Calculated properties

Within PBEsol, Cd2GeSe4 (space group Ama2) (remark: doubtful: it relaxed to a cell whose proportions differ from the given one's by over 8%) is found to have a heat of formation of -0.33 eV/atom.
Within r²SCAN, GdCdAsO (space group P4/nmm) is found to have a heat of formation of -1.91 eV/atom.
PtNiSi (space group P4/nmm) was studied in PET-OMat-S (machine-learned potential), where its heat of formation equals -0.65 eV/atom.
RhAgF6 (space group R-3) was studied in r²SCAN, where its heat of formation equals -1.59 eV/atom.
Within r²SCAN, Nb6GaPt (space group Pm-3) is found to have a heat of formation of -0.36 eV/atom.
Within r²SCAN, Pb3TaHf2O9 (space group P-3m1) is found to have a heat of formation of -2.63 eV/atom.
Within PBEsol, SrBi2Se6 (space group P-31m) is found to have a heat of formation of -0.42 eV/atom.
Ag2LaSbTe3S (space group Pm) was studied in r2SCAN+D3(BJ)+SOC, where its heat of formation equals -0.69 eV/atom.
Within r²SCAN, SrPt2AlGe (space group P4/nmm) is found to have a heat of formation of -0.97 eV/atom.
In5GaS8 (space group I-4) was studied in MACE-MPA-0 (machine-learned potential), where its heat of formation equals -0.49 eV/atom.
Within r²SCAN, Sc5Ga3 (space group P63/mcm) is found to have a heat of formation of -0.61 eV/atom. Measurements on it find a formation enthalpy of -475 kJ/mol (give or take 0.021, by high-temperature direct synthesis calorimetry).
Within HSE06, V3PdN (space group Pm-3m) is found to have a heat of formation of -0.67 eV/atom.
Within PBEsol+D3(BJ), Föppl-structure LiO (started as P63/mmc) (remark: doubtful: it includes the strain energy of another functional's geometry) is found to have a heat of formation of -1.50 eV/atom. In the lab, it shows a formation enthalpy of -634.3 kJ/mol for Li2O2 (298.15 K).
Within r²SCAN, Hf4CN2 (space group P1) (P1 order with 25% unlike pairs) is found to have a heat of formation of -1.42 eV/atom.
MnFe9CoPt (space group I4/mmm) (I4/mmm order with 0% unlike pairs) was studied in MACE-MPA-0 (machine-learned potential), where its heat of formation equals 0.00 eV/atom.
CsFe2Sb2 (space group I4/mmm) was studied in PBEsol, where its heat of formation equals -0.06 eV/atom.
CaLaAlS4 (space group P21/m) was studied in MS2 (remark: doubtful: it includes the strain energy of another functional's geometry), where its heat of formation equals -1.90 eV/atom.
IrRu5 (space group Cmmm) was studied in SevenNet-0 (machine-learned potential), where its heat of formation equals -0.01 eV/atom.
Cs3RhCl6 (space group R-3) was studied in optB88-vdW (remark: doubtful: it includes the strain energy of another functional's geometry), where its heat of formation equals -1.87 eV/atom.
Within LAK, KAg2PO4 (space group I-42m) (remark: doubtful: it includes the strain energy of another functional's geometry) is found to have a heat of formation of -1.77 eV/atom.
Within r²SCAN, Nb2Ru5Co (space group Pmmm) is found to have a heat of formation of -0.13 eV/atom.
Cu2FeAl (space group Fm-3m) was studied in AM05 (remark: not the ground state), where its heat of formation equals -0.03 eV/atom.
Within MACE-MPA-0 (machine-learned potential), Pd2NiSiGe2 (space group P-4m2) is found to have a heat of formation of -0.29 eV/atom.
YGaS3 (space group Pnma) was studied in PBEsol, where its heat of formation equals -1.34 eV/atom.
ordered Sn0.0625Ge0.8125Si0.125 (space group P3m1) was studied in HSE06 (remark: doubtful: it includes the strain energy of another functional's geometry), where its heat of formation equals 0.04 eV/atom.
CdSc2Zr (space group P4/mmm) was studied in HSE06 (remark: doubtful: it includes the strain energy of another functional's geometry), where its heat of formation equals -0.19 eV/atom.
Cu2CdSnS4 (space group Aem2) was studied in r²SCAN, where its heat of formation equals -0.45 eV/atom.
Within PBEsol, LaSb2 (space group P4/nmm) is found to have a heat of formation of -0.80 eV/atom. Experiment gives LaSb2 (Cmce) a formation enthalpy of -276 kJ/mol (300 K, direct-reaction isoperibol calorimetry).
TiRu3 (space group Pm-3m) was studied in r2SCAN+SOC, where its heat of formation equals -0.21 eV/atom.
C2HgN2O2 (space group C2/m) was studied in rev-vdW-DF2, where its heat of formation equals -0.30 eV/atom.
Within HSE06, HfPtSe2Te2 (space group C2/m) (remark: doubtful: it includes the strain energy of another functional's geometry) is found to have a heat of formation of -0.81 eV/atom.
Within SevenNet-0 (machine-learned potential), high cristobalite (SiO2) is found to have a heat of formation of -2.83 eV/atom. As measured, it has a formation enthalpy of -905.5 kJ/mol, or -3.128 eV/atom (high cristobalite, 298 K).